First-principles data

When Zn2SnTe4 in I-4 is calculated with LDA, the Hill shear modulus is 21.47 GPa, the VRH-averaged elastic modulus E is 54.08 GPa, the elastic stiffness coefficient c11 is 56.01 GPa, the elastic stiffness coefficient c12 is 30.55 GPa and the elastic stiffness coefficient c13 is 27.17 GPa.
When orthorhombic CaPtPb₂O₆ in Cmmm, #65 (at 2.5 GPa) is calculated with r2SCAN (remark: without LO-TO splitting), the highest optical phonon frequency at Γ is 630 1/cm.
When tetragonal Ti₃TaCN₃ in P4/mmm, #123 is calculated with HSE06, the calculated electronic band gap is 0.0 eV.
When trigonal Cd₃Zn₃S₂Se₄ in P3m1, #156 (+0.8% uniaxial strain along [1-100]) is calculated with r2SCAN, the calculated electronic band gap is 1.3 eV.
When monoclinic HgSb₂Se₂Cl₂ in C2/m, #12 (+1.6% biaxial strain in the (001) plane) is calculated with r2SCAN (remark: doubtful), the mean electronic dielectric constant ε∞ is 7.841 and the n_avg (long-wavelength limit, mean over directions) is 2.800.
We ran r2SCAN on SnCSi in Imm2 (+2.4% biaxial strain in the (001) plane, other dimensions held) (remark: without LO-TO splitting) and found that its highest optical phonon frequency at Γ is 573 1/cm.
We ran PBEsol on monoclinic Sn₂SeS in Cm, #8 and found that its average bond length from S to its 4 closest atoms is 2.730 angstrom and its average bond length from Se to its 4 closest atoms is 2.824 angstrom.
When hexagonal BeZn₂STe₂ in P6₃mc, #186 (-1.5% biaxial strain in the (11-20) plane) is calculated with PBEsol, the frequency of the lowest Γ-point optical mode (negative values denote imaginary frequencies) is 27.49 1/cm.
As measured, Al0.5In0.5P (alloy, F-43m) has a smallest direct gap of 2.69 eV (film, 5 K). We ran HSE06 on InAlP2 in I-42d and found that its calculated electronic band gap is 2.4 eV.
When tetragonal AgCuZnSiSe₄ in I4̄, #82 is calculated with HSE06, the length of lattice vector a is 5.602 angstrom, the lattice parameter c is 11.70 angstrom, the calculated density is 5.255 g/cm^3, the mean NN distance is 2.383 angstrom, the minimum first-shell coordination distance d_min of Si is 2.299 angstrom and the distance from Si to its farthest first-shell neighbor is 2.299 angstrom.
We ran r2SCAN on InGaB2N3Sb in Cm and found that its frequency of the lowest Γ-point optical mode (negative values denote imaginary frequencies) is 32.84 1/cm.
We ran LDA on rhombohedral Al₂AsSb in R3m, #160 and found that its directional harmonic mean hole mass ⟨1/mh*⟩⁻¹ is 0.222 m_0.
When HfRhAu2 in P4/mmm is calculated with optB88-vdW, the density of states within about 0.2 eV of the Fermi energy is 0.888 states/eV per atom and the average Fermi velocity is 2.585 10⁵ m/s.
When orthorhombic AlNbO₄ in P2₁2₁2, #18 is calculated with LDA, the effective mass of electrons is 1.24 m_0.
We ran r2SCAN on orthorhombic La₃Y₃Al₂C₂ in Fmmm, #69 and found that its average bond length from La to its 2 closest atoms is 2.601 angstrom.
When tetragonal BaIn₂Ga₂ in I4/mmm, #139 (+3.6% biaxial strain in the (110) plane) is calculated with PBEsol+SOC, the density of states within about 0.2 eV of the Fermi energy is 0.324 states/eV per atom.